[DFT-PBEsol] rhombohedral Li4PCl (space group R-3m) (remark: doubtful): mean electronic relative permittivity = 4.804, long-wavelength refractive index (mean over directions) = 2.192
[DFT-PBE] orthorhombic Zr2NTe (space group Pmm2): density of states within about 0.2 eV of the Fermi level = 0.585 states/eV per atom
[DFT-r2SCAN] Sn2STe (space group Pm): mean electron mass = 0.19 m_e
[PET-MAD-S 1.6 (machine-learned potential)] YSc2InN4 (space group I4/mmm), +0.75% uniaxial strain along [100]: energy relative to the unstrained cell = 0.594 meV/atom, uniaxial stress, positive in tension = 2.012 GPa
[DFT-PBEsol] tetragonal CdZnTiSe4 (space group I-4), (001)-plane biaxial strain: +3%, cell clamped out of plane (remark: doubtful): mean electron mass = 0.80 m_e
[GFN1-xTB (tight binding)] monoclinic ordered Si2.5Ge0.5N4 (space group Pm), ε_biax = -2.4% in the (100) plane: hole mass (harmonic mean over directions) = 1.843 m_e, energy relative to the unstrained cell = 14.12 meV/atom, mean in-plane stress, positive in tension = -8.324 GPa
[DFT (LDA)] tetragonal MnO (space group I-4m2): volume = 11.3 Å³/atom; vs observed: MnO (Fm-3m): volume 10.96 Å³/atom (diffraction)
[DFT-PBE] tetragonal CaPbTi2O6 (space group P4/mmm): energy of formation = -2.70 eV/atom
[DFT-PBEsol] trigonal LaCeO3 (space group P3m1), (0001)-plane biaxial strain: +2.4%, cell clamped out of plane: net moment = 0.20 μB/atom
[SevenNet-l3i5 (machine-learned potential)] trigonal MgCdZnSe3 (space group P3m1): elastic constant C44 = 14.63 GPa, Poisson's ratio (Hill average) = 0.340, longitudinal speed of sound in a polycrystal = 3.927 km/s, transverse speed of sound in a polycrystal = 1.935 km/s, elastic Debye temperature = 216.0 K
[PW91] tetragonal Pb2TaSnO6 (space group P4/mmm): density of states within about 0.2 eV of the Fermi level = 0.372 states/eV per atom
[GLLB-SC] ilmenite NaBiO3 (remark: doubtful): hole mass (harmonic mean over directions) = 3.659 m_e
[DFT-PBEsol] trigonal CaCd2P2 (space group P-3m1): bulk modulus = 64 GPa
[PET-MAD-S 1.6 (machine-learned potential)] rhombohedral Y4Te2Se (space group R-3m): shear modulus (Hill average) = 29.12 GPa, Young's modulus (Hill average) = 74.58 GPa, elastic constant C11 = 88.60 GPa, elastic constant C12 = 27.69 GPa, elastic constant C13 = 46.94 GPa, elastic constant C33 = 95.48 GPa
[DFT-PBEsol] orthorhombic Ni2GaAs (space group Pmn21), ε_[010] = +2%, uniaxial: density of states within about 0.2 eV of the Fermi level = 0.389 states/eV per atom
[DFT-PBEsol] In5BN6 (space group Cm): mean distance from the B site to its 4 nearest neighbours = 1.760 Å